Computed values

1T-palladium diselenide (space group P-3m1) / rev-vdW-DF2 / average volume per atom: 20 Å³ per atom; vs experiment: PdSe2 (Pbca): volume 21.20 Å³/atom (diffraction)